First-principles data

formula & space group & case & theory & remark & result & observed \\
\hline
Al$_{2}$NP & P3m1 & - & MACE-MPA-0 (machine-learned potential) & - & lowest ω$_{opt}$(Γ) (< 0 if imaginary) 66.33 cm^-1 & - \\
YBa$_{2}$SbO$_{6}$ & Fm$\bar{3}$m & with the lattice vectors of Ba$_{2}$ScSbO$_{6}$ & evGW@r2SCAN & - & calculated direct band gap 7.077 eV & - \\
Au$_{2}$AgLi$_{3}$At$_{6}$ & P31m & - & LDA & doubtful: it includes the strain energy of another functional's geometry & LiAgAt$_{2}$–LiAuAt$_{2}$ mixing energy (P3m1 endmembers as reference) 2.504 meV atom⁻¹ & - \\
Al$_{4}$Nb$_{3}$Ti & Pm & - & r2SCAN-L & - & atomic volume 16.5 Å³ per atom & - \\
rhombohedral LaFeO3 & R-3c & -3% uniaxial strain along [0001], other dimensions held & PBEsol & - & density of states within about 0.2 eV of the Fermi energy 0.562 states/eV per atom; spin polarization near the Fermi level -60.38 %; largest single-site spin moment (m$_{max}$) 2.317 Bohr magnetons & unstrained LaFeO3 (orthorhombic perovskite, Pnma): ordered moment 4.6 μB (for Fe) \\
SnY$_{4}$N$_{2}$S & P$\bar{6}$m2 & - & AM05 & - & density of states within about 0.2 eV of the Fermi energy 0.307 states/eV per atom & - \\
Hf$_{2}$ScN$_{2}$ & Immm & - & r2SCAN & - & resistivity ρ at 300 K 34.5 μΩ cm & - \\
Au2SbTe & Amm2 & - & PBEsol & - & calculated electronic band gap 0.00 eV & - \\